Calculated properties

vdW-DF3-opt2 predicts that alpha-manganese arsenide (space group No. 194) has an average volume per atom of 15.2 Å³/atom. When MnAs (Pnma) is measured, the volume is 16.73 Å³/atom (diffraction).

LDA gives CsGdZnTe3 (space group Cmcm) an average volume per atom of 33.6 Å³/atom. In the lab, it shows a volume of 35.98 Å³/atom (153 K, diffraction).

AM05 gives B1 cerium monosulfide an average volume per atom of 22.0 Å³/atom. Experiment gives it a volume of 24.11 Å³/atom (diffraction).

AM05 predicts that Th7Rh3 (space group P63mc) has an average volume per atom of 26.2 Å³/atom. In experiments on Th7Rh3 (P63mc), the volume is 27.40 Å³/atom (diffraction).

LDA gives Ba2InSbSe5 (space group Cmc21) an average volume per atom of 28.2 Å³/atom. Experimentally, it has a volume of 29.56 Å³/atom (153 K, diffraction).

r2SCAN+rVV10 predicts that hcp cobalt has an average volume per atom of 10.5 Å³/atom. Measurements on it find a volume of 11.07 Å³/atom (diffraction).

vdW-DF-cx gives cubic sodium chlorate an average volume per atom of 14.5 Å³/atom. Measurements on it find a volume of 14.12 Å³/atom (diffraction).

PBEsol gives Bi$_2$Sr$_2$O$_5$ (space group No. 62) an average volume per atom of 18.5 Å³/atom.

PBEsol predicts that RhPb (space group P6/mmm) has an average volume per atom of 20.6 Å³/atom. In experiments on it, the volume is 20.61 Å³/atom (diffraction).

r2SCAN gives α-beryllium sulfate an average volume per atom of 11.7 Å³/atom. Measurements on it find a volume of 11.59 Å³/atom (diffraction).

SCAN predicts that cadmium stannate (space group No. 55) has an average volume per atom of 12.7 Å³/atom. Experiment gives it a volume of 12.51 Å³/atom (diffraction).

PBEsol predicts that α-zirconium monosilicide has an average volume per atom of 17.3 Å³/atom. Experiment gives ZrSi (Pnma) a volume of 17.41 Å³/atom (diffraction).

SCAN predicts that cubic ruthenium diselenide has an average volume per atom of 17.5 Å³/atom. Experimentally, it has a volume of 17.41 Å³/atom (diffraction).

vdW-DF2 predicts that GaTb$_4$SbS$_9$ (space group No. 41) has an average volume per atom of 24.2 Å³/atom. Experimentally, it has a volume of 21.94 Å³/atom (293 K, diffraction).

LDA predicts that skutterudite rhodium triantimonide has an average volume per atom of 24.2 Å³/atom. As measured, it has a volume of 24.59 Å³/atom (diffraction).

r2SCAN gives YbNaS$_2$ (space group No. 166) an average volume per atom of 21.9 Å³/atom. Experiment gives it a volume of 21.68 Å³/atom (293 K, diffraction).

PBEsol predicts that rutile iridium oxide has an average volume per atom of 10.5 Å³/atom. As measured, it has a volume of 10.68 Å³/atom (diffraction).

vdW-DF3-opt2 predicts that eta-Sn$_4$Au (space group No. 68) has an average volume per atom of 25.7 Å³/atom. In experiments on Sn4Au (Aea2), the volume is 24.84 Å³/atom (diffraction).

PBE predicts that CeB4 (space group P4/mbm) has an average volume per atom of 10.5 Å³/atom. As measured, it has a volume of 10.62 Å³/atom (diffraction).

rVV10 gives molybdenum diiodide (space group No. 64) an average volume per atom of 35.5 Å³/atom. Experimentally, it has a volume of 34.64 Å³/atom (diffraction).

revPBE+D3 gives manganese sulfate (space group No. 63) (remark: D3 may have made this false) an average volume per atom of 12.1 Å³/atom. Experiment gives it a volume of 12.09 Å³/atom (diffraction).

HSE06+D3 gives strontium digermanide (space group No. 164) an average volume per atom of 24.1 Å³/atom. Experimentally, it has a volume of 25.11 Å³/atom (diffraction).

BEEF-vdW gives α-beryllium chloride an average volume per atom of 24.5 Å³/atom. Experiment gives BeCl2 (Ibam) a volume of 22.58 Å³/atom (diffraction).

revPBE+D3 gives cadmium tetraphosphide (space group No. 14) an average volume per atom of 19.5 Å³/atom. When it is measured, the volume is 20.67 Å³/atom (diffraction).

r2SCAN gives beta-SnAg$_8$Se$_6$ (remark: it relaxed far from the starting structure) an average volume per atom of 23.2 Å³/atom. In experiments on it, the volume is 22.80 Å³/atom (diffraction).

PBE gives Heusler SnMnRh$_2$ (space group No. 225) an average volume per atom of 15.5 Å³/atom. Measurements on it find a volume of 15.27 Å³/atom (diffraction).

r2SCAN+D4 gives SnAg$_2$BaS$_4$ (space group No. 23) an average volume per atom of 25.1 Å³/atom. Experiment gives SnAg2BaS4 (I222) a volume of 24.78 Å³/atom (diffraction).

revPBE+D3 predicts that α-vanadium pentoxide (space group No. 59) has an average volume per atom of 13.0 Å³/atom. Measurements on V2O5 (Pmmn) find a volume of 12.65 Å³/atom (diffraction).

PBEsol predicts that AlB2-type niobium diboride (space group No. 191) has an average volume per atom of 9.1 Å³/atom.

r2SCAN+rVV10 gives orpiment (arsenic trisulfide) an average volume per atom of 23.6 Å³/atom. In experiments on it, the volume is 23.38 Å³/atom (diffraction).

PBE predicts that copper zinc germanium selenide (space group No. 82) has an average volume per atom of 22.6 Å³/atom. When Cu2ZnGeSe4 (I-42m) is measured, the volume is 21.73 Å³/atom (diffraction).

LAK predicts that hydrogen trititanate (space group No. 12) has an average volume per atom of 11.7 Å³/atom. As measured, Ti3O5(OH)2 (C2/m) has a volume of 11.31 Å³/atom (300 K, diffraction).